Computed values

tetragonal zircon BiVO₄ (I4₁/amd) | DFT-r2SCAN | mean atomic volume: 14.3 A^3/atom; vs lab value: volume 14.63 Å³/atom (diffraction)
As2 Ba2 Ca1 Cd2 Mg1 P2 (Cm) | PET-MAD-S 1.6 (machine-learned potential) | mean atomic volume: 26.2 A^3/atom
Br1 Cs2 I4 Tl3 (C2/m) | DFT-r2SCAN | mean atomic volume: 48.4 A^3/atom
Al3 Ga2 N4 P2 Sc1 (Cm) | DFT-PBEsol | mean atomic volume: 14.3 A^3/atom
Ge1 In1 Zn1 (P-1) | SevenNet-l3i5 (machine-learned potential) (remark: doubtful: it relaxed to a cell whose proportions differ from the given one's by over 8%) | mean atomic volume: 21.1 A^3/atom
Al2 Ca1 O4 (P2₁/m) | DFT-HSE06 | mean atomic volume: 10.3 A^3/atom; vs lab value: Al2 Ca1 O4 (P21/c): volume 12.76 Å³/atom (diffraction)
ordered Hg₀.₅Zn₀.₅S (Cm) | DFT-PBEsol | mean atomic volume: 22.0 A^3/atom
SrPtF6 (R-3m) | DFT-PBEsol | mean atomic volume: 13.2 A^3/atom
Ag1 Au1 Mg2 (Fm-3m) | r2SCAN+D3(BJ)-ATM+SOC | mean atomic volume: 17.3 A^3/atom
Hg6 Mg4 S5 Se2 Te3 (C2) | DFT-HSE06 | mean atomic volume: 28.1 A^3/atom
SrTe (P63/mmc) | DFT-HSE06 | mean atomic volume: 38.0 A^3/atom
Ir1 Ni3 Rh3 W1 (P-4m2) | DFT-HSE06 (remark: doubtful) | mean atomic volume: 13.1 A^3/atom